First-principles data

formula, symmetry, case, functional, remark, result, experiment
BaWO3, Pm-3m, -, DFT-r2SCAN, without LO-TO splitting, highest Γ-point phonon frequency 566 1/cm, -
Pb3S2BrCl, Cm, -, DFT-PBEsol, doubtful, direction-averaged optical dielectric constant 7.483; long-wavelength index of refraction (isotropic average) 2.736, -
SnMoScN, P-6m2, -, DFT (LDA), -, DOS near E_F (about ±0.2 eV) 0.415 states/eV per atom, -
ZnLiRbF6, P312, -, DFT-PBEsol, -, formation energy from the elements -1.98 eV per atom, -
orthorhombic bismuth metasilicate, Cmc21, under uniaxial strain of -1% in the [100] direction, optB88-vdW, -, theoretical minimum vertical band gap 2.653 eV, -
Zn3HgSeTe3, Pmm2, shear strain of +2.25% between the [100] and [010] directions, SevenNet-l3i5 (machine-learned potential), -, ΔE vs. the undeformed cell 0.484 meV atom⁻¹; shear stress σ_s 0.231 GPa, -
calcium sulphide, R3m, -, DFT-r2SCAN, -, theoretical VBM–CBM gap 2.92 eV, "CaS (cubic, Fm-3m): band gap 4.52 eV (single crystal, indirect, optical absorption)"
iron monoboride, Cmcm, -, DFT-HSE06, doubtful, volume per atom 8.5 Å^3/atom, "FeB (Pnma): volume 8.23 Å³/atom (300 K, diffraction)"
PdPt2Te3Se3, R3, -, rVV10, -, lowest ω_opt(Γ) (< 0 if imaginary) 82.09 1/cm, -
vanadium dibromide, P-3m1, -, PBEsol+DMFT, -, highest long-lived on-site d-electron moment in the paramagnetic (PM) phase 2.991 μ_B; maximum equal-time d-shell moment 3.075 μ_B, -
Ag4TiMg, Cmmm, -, HSE03, -, theoretical VBM–CBM gap 0.00 eV, -
GaCd2AgSe4, I-42m, -, DFT-PBEsol, -, volume per atom 26.2 Å^3/atom, -
Zr3AgZn2, P4/mmm, -, MACE-MPA-0 (machine-learned potential), -, formation energy from the elements -0.18 eV per atom, -
KCs2P, Fm-3m, -, DFT-PBEsol, -, theoretical VBM–CBM gap 0.46 eV, -
strontium hafnium oxide, C2/m, -, r²SCAN+D3(BJ), -, lowest ω_opt(Γ) (< 0 if imaginary) 92.87 1/cm; direction-averaged optical dielectric constant 3.653; long-wavelength index of refraction (isotropic average) 1.911, -
titanium orthosilicate, Cmmm, -, BLYP, -, lowest ω_opt(Γ) (< 0 if imaginary) 65.36 1/cm, -